Computed values

crystal, space group, system, measured, method, remark, result
FeTa3, Fm-3m, -, -, r2SCAN, -, Debye temperature (elastic) 279.4 K
AlAs2Ga10InP10, P1, "neutral As self-interstitial, 24-atom cell, from the pure elements", -, revPBE, doubtful: it includes the strain energy of another functional's geometry, formation enthalpy 3.05 eV
GeSe, -, "Pb substituting for Ge in a sheet, 1 in 16", -, MACE-MPA-0 (machine-learned potential), doubtful: it relaxed to a cell whose proportions differ from the given one's by over 8%, ΔE_sub -0.47 eV
GeMg2N4Si, Pc, "neutral Si-on-Ge antisite defect, 32-atom cell", -, LDA, -, mean outward NN displacement Δr around the defect -0.092 Å; largest host-atom relaxation distance 0.099 Å
InGa2Sb3, I-4m2, "(100) surface, 6.6 Å film", -, PBEsol, doubtful, WF 4.56 eV
Ag, -, "(111) thin film, about 7 Å thick, with Co for the outermost Ag", -, WC, -, net spin moment 1.26 μB/atom
GeInNbO8Si, I-4m2, -, -, SevenNet-l3i5+D3(BJ) (machine-learned potential), -, average volume per atom 11.3 Å^3/atom
CN2NbTa2, Amm2, -, -, PBE, -, cell parameter a 2.927 Å; b lattice parameter 9.222 Å; c lattice constant 5.222 Å; mass per unit volume 11.66 g/cm^3; average nearest-neighbor distance 2.106 Å; min. internuclear distance 2.060 Å
SnBiInTe4, R3m, "sheet, 2 layers", -, optB86b-vdW, doubtful: the gap is so narrow that the bands may be crossed or inverted, calculated E_g (direct) 0.426 eV
Cl3Cr, C2/m, -, Cl3Cr (P3212): volume 22.60 Å³/atom (diffraction), rev-vdW-DF2, -, average volume per atom 22.0 Å^3/atom
MoSSe, P-3m1, "atomically thin sheet, 3 layers", -, PBE+D3(BJ), -, average nearest-neighbor distance 2.446 Å; distance between the outermost atomic planes 15.75 Å; mean spacing of neighbouring layers 6.256 Å
AlBi2FeO6, R3, -, -, PBE, -, E_form -1.58 eV per atom
CoGePt2Si2Ti3, Amm2, -, -, r2SCAN, doubtful: it includes the strain energy of another functional's geometry, E_form -0.85 eV per atom
Sn2GeTeSe5, -, sheet, -, r2SCAN, doubtful, WF 5.34 eV
alpha-Sn (111), Fd-3m, "15.1 Å film, hydrogen-capped", -, PBEsol, -, WF 4.50 eV
Bi2S3Sb2Te3, -, "Pb on the Sb site (site 1 of 2) in a sheet, 1 in 4", -, r2SCAN, doubtful, WF 5.73 eV
BiSbTe3, -, atomically thin sheet, -, PBEsol, -, electron affinity (EA) 4.52 eV
Tl2O, R-3m, "sheet, 2 layers", -, HSE06, -, calculated E_g (direct) 1.271 eV
tetragonal Si2W, I4/mmm, -, -, PBEsol, doubtful, density of states within about 0.2 eV of the Fermi energy 0.085 states/eV per atom
ordered Mg0.375Zn0.625Te, Cm, -, -, PBE, -, mass per unit volume 4.699 g/cm^3; average nearest-neighbor distance 2.703 Å; cell parameter a 15.46 Å; b lattice parameter 8.892 Å; c lattice constant 7.305 Å; conventional unit cell angle β 90.03 degrees
corundum-type O3V2, -, -, "formation enthalpy -1219.6 kJ/mol, or -2.5281 eV/atom (rhombohedral, 298 K)", PBE, -, E_form -2.29 eV per atom
CdHfO3, R3c, -, -, PBEsol, -, cell parameter a 5.524 Å; c lattice constant 14.38 Å
B2 CuY, -, -, -, SevenNet-l3i5 (machine-learned potential), -, average volume per atom 21.0 Å^3/atom
YScTa2O8, P2, -, -, r2SCAN, -, calculated widest gap in the density of states around E_F 4.723 eV; calculated energy of the lowest unoccupied state relative to the highest occupied state 4.723 eV
Ba2CaO6W, I4/m, "neutral O vacancy (4-fold site), 30-atom cell", -, LDA, doubtful, total spin moment per cell 0.153 μ_B; largest single-site spin moment (m_max) 0.018 μ_B
monoclinic NiO4W (001), -, 4.9 Å film, -, PBEsol, -, largest single-site spin moment (m_max) 1.458 μ_B
zinc blende GaP (110), -, 5.8 Å film, -, PBEsol, -, average nearest-neighbor distance 2.337 Å; z_max − z_min of the slab's atomic positions 4.269 Å; min. internuclear distance 2.321 Å
ordered WS1.5Te0.5, Pmn2_1, "atomically thin sheet, 3 layers", -, LDA, doubtful, ionization potential (IP) 5.89 eV
Al3GaIn2N10Sc4, Cm, -, -, SevenNet-l3i5 (machine-learned potential), -, arithmetic mean of the Voigt and Reuss shear moduli 88.13 GPa; Young's modulus (Voigt–Reuss–Hill average) 230.9 GPa; largest normal-mode wavenumber at the simulation cell's Brillouin-zone center 704.1 cm-1; excess enthalpy over a mechanical mixture of R-3m Sc2InAl2N5 and R-3m Sc2InGa2N5 2.749 meV atom⁻¹; Voigt-Reuss-Hill Poisson ratio ν_VRH 0.310; longitudinal sound velocity v_l (polycrystalline) 7.698 km s⁻¹
MoReS2Se2, Cm, "atomically thin sheet, 2 layers", -, PBE+D3(BJ), -, average nearest-neighbor distance 2.428 Å; distance between the outermost atomic planes 9.745 Å; mean spacing of neighbouring layers 6.257 Å
hexagonal FeTe (10-10), -, 14.3 Å film, -, PBE, -, surface formation energy 0.58 J m-2
Y2GeI2, C2/m, -, -, PBEsol0, -, calculated E_gap 1.17 eV